DFT results

MgBeZn$_2$O$_4$ (No. 121); SevenNet-l3i5 (machine-learned potential) (remark: without LO-TO splitting); highest-frequency Γ mode without LO–TO splitting: 637 cm-1
Sc$_3$Cu$_2$Al (No. 123); PBEsol (remark: without LO-TO splitting); highest-frequency Γ mode without LO–TO splitting: 291 cm-1
PbGe$_{12}$Si$_3$ (No. 156); PET-OMAD-S (machine-learned potential) (remark: without LO-TO splitting); highest-frequency Γ mode without LO–TO splitting: 382 cm-1
PdGeS$_4$ (No. 10), at 4 GPa; rVV10 (remark: doubtful: it relaxed to a cell whose proportions differ from the given one's by over 8%; without LO-TO splitting); highest-frequency Γ mode without LO–TO splitting: 338 cm-1
In$_2$Ga$_4$NP$_4$As (No. 1); HSE06 (remark: without LO-TO splitting); highest-frequency Γ mode without LO–TO splitting: 550 cm-1
RbAg$_2$F$_3$ (No. 71); PET-MAD-S 1.6 (machine-learned potential) (remark: without LO-TO splitting); highest-frequency Γ mode without LO–TO splitting: 300 cm-1
MgYScHfO$_6$ (No. 146), -2.4% biaxial strain in the (0001) plane; PBEsol (remark: without LO-TO splitting); highest-frequency Γ mode without LO–TO splitting: 686 cm-1
Nb2CoSi2 (Immm); MACE-MPA-0 (machine-learned potential) (remark: without LO-TO splitting); highest-frequency Γ mode without LO–TO splitting: 404 cm-1
PbZnSSe (No. 186), at 2 GPa; r2SCAN+rVV10 (remark: without LO-TO splitting); highest-frequency Γ mode without LO–TO splitting: 273 cm-1
YNiGa2Al4 (P4/mmm); MACE-MPA-0 (machine-learned potential) (remark: without LO-TO splitting); highest-frequency Γ mode without LO–TO splitting: 328 cm-1
rhombohedral dibismuth triselenide (No. 166); LDA (remark: without LO-TO splitting); highest-frequency Γ mode without LO–TO splitting: 180 cm-1 [measured: highest zone-centre phonon 172 cm⁻¹ (rhombohedral alpha, single crystal, Raman spectroscopy)]
NaOsF$_6$ (No. 148); PBEsol (remark: without LO-TO splitting); highest-frequency Γ mode without LO–TO splitting: 670 cm-1
rubidium tellurate (No. 139); r2SCAN (remark: without LO-TO splitting); highest-frequency Γ mode without LO–TO splitting: 737 cm-1
In$_2$GaP$_3$ (No. 156), -1.5% biaxial strain in the (0001) plane; PBEsol (remark: without LO-TO splitting); highest-frequency Γ mode without LO–TO splitting: 362 cm-1
Ga$_2$SeS (No. 156); BEEF-vdW (remark: without LO-TO splitting); highest-frequency Γ mode without LO–TO splitting: 321 cm-1 [measured: GaSe0.5S0.5 (alloy, layered hexagonal, P63/mmc): highest zone-centre phonon 340 cm⁻¹ (Raman spectroscopy)]
SnCd$_4$Se$_4$Te (No. 160), on the lattice of SnGe4Se4Te; r2SCAN+rVV10 (remark: without LO-TO splitting); highest-frequency Γ mode without LO–TO splitting: 165 cm-1
Sr2ZrTiO6 (C2/m), +0.8% biaxial strain in the (001) plane; PBEsol (remark: without LO-TO splitting); highest-frequency Γ mode without LO–TO splitting: 796 cm-1
YAlCO (R-3m); SevenNet-l3i5+D3(BJ) (machine-learned potential) (remark: without LO-TO splitting); highest-frequency Γ mode without LO–TO splitting: 716 cm-1
NiAg$_8$ (No. 139); r2SCAN (remark: without LO-TO splitting); highest-frequency Γ mode without LO–TO splitting: 166 cm-1
CdSiAsP (No. 24), on the lattice of ZnSiAsP; r2SCAN (remark: without LO-TO splitting); highest-frequency Γ mode without LO–TO splitting: 538 cm-1
Ca$_2$YS$_3$ (No. 164), +1.5% uniaxial strain along [0001]; r2SCAN (remark: without LO-TO splitting); highest-frequency Γ mode without LO–TO splitting: 306 cm-1
TiZr$_2$ (No. 191); r2SCAN (remark: without LO-TO splitting); highest-frequency Γ mode without LO–TO splitting: 183 cm-1
Sc$_5$InN$_6$ (No. 164); PET-OMAD-S (machine-learned potential) (remark: without LO-TO splitting); highest-frequency Γ mode without LO–TO splitting: 643 cm-1
chalcopyrite ZnSiSb$_2$; PBEsol (remark: without LO-TO splitting); highest-frequency Γ mode without LO–TO splitting: 337 cm-1
SrZn$_2$F$_6$ (No. 12), -2.4% biaxial strain in the (001) plane; PBEsol (remark: without LO-TO splitting); highest-frequency Γ mode without LO–TO splitting: 471 cm-1
BiGaF$_6$ (No. 148); r2SCAN (remark: without LO-TO splitting); highest-frequency Γ mode without LO–TO splitting: 583 cm-1
NiAs-type palladium monotelluride, +0.5% biaxial strain in the (0001) plane; HSE06 (remark: without LO-TO splitting); highest-frequency Γ mode without LO–TO splitting: 184 cm-1
Cd6SeSTe4 (C2); PET-OMAD-S (machine-learned potential) (remark: without LO-TO splitting); highest-frequency Γ mode without LO–TO splitting: 258 cm-1
CuCd$_2$GaS$_4$ (No. 82), on the lattice of CuHg2GaS4; PBEsol (remark: without LO-TO splitting); highest-frequency Γ mode without LO–TO splitting: 335 cm-1
CaCdGa$_3$ (No. 119); PET-MAD-S 1.6 (machine-learned potential) (remark: without LO-TO splitting); highest-frequency Γ mode without LO–TO splitting: 246 cm-1
AgPbTeF (No. 129), at 1.5 GPa; PBEsol (remark: without LO-TO splitting); highest-frequency Γ mode without LO–TO splitting: 232 cm-1
α-hafnium nitride bromide; rev-vdW-DF2 (remark: without LO-TO splitting); highest-frequency Γ mode without LO–TO splitting: 674 cm-1